Computed values

| Crystal | Space group | Case | expt. | Theory | Remark | Result |
|---|---|---|---|---|---|---|
| VMo2Nb3C2N4 | Cm | - | - | HSE12s | - | electronic density of states near the Fermi level (within about 0.4 eV) 0.266 states/eV per atom |
| Ti7Cu2Co5 | P4/mmm | - | - | PBEsol | - | electronic density of states near the Fermi level (within about 0.4 eV) 1.195 states/eV per atom |
| Co12LaB6 | R-3m | - | - | PBEsol | - | electronic density of states near the Fermi level (within about 0.4 eV) 0.869 states/eV per atom; spin polarisation near the Fermi level -18.35 %; polycrystalline shear modulus in the Voigt-Reuss-Hill approximation 134.4 GPa; Hill-averaged Young's modulus 338.6 GPa; elastic stiffness coefficient c11 416.4 GPa; elastic stiffness coefficient c12 156.5 GPa |
| TcUC2 | Pnma | - | - | HSE12 | - | electronic density of states near the Fermi level (within about 0.4 eV) 0.567 states/eV per atom |
| Sr3Zn6Al3SiGe2 | C2 | - | - | r2SCAN | - | electronic density of states near the Fermi level (within about 0.4 eV) 0.223 states/eV per atom |
| InZnPd4Sc2 | C2/m | atomic ordering with C2/m symmetry | - | r2SCAN | - | electronic density of states near the Fermi level (within about 0.4 eV) 0.516 states/eV per atom; energy relative to the ordered R-3m structure -2.014 meV/atom |
| Fe2AlB2 | Cmmm | spins parallel | Fe2AlB2 (orthorhombic Fe2AlB2 type, Cmmm): ordered moment = 1.4 μB (for Fe, neutron powder diffraction) | WC | - | electronic density of states near the Fermi level (within about 0.4 eV) 0.491 states/eV per atom; spin polarisation near the Fermi level -4.85 %; largest on-site spin moment 1.176 μ_B |
| Nb3Zr3N4O6 | Amm2 | - | - | PBEsol | doubtful: the average over energy may be far from the value at the Fermi level itself, and can even change the other way | electronic density of states near the Fermi level (within about 0.4 eV) 0.363 states/eV per atom |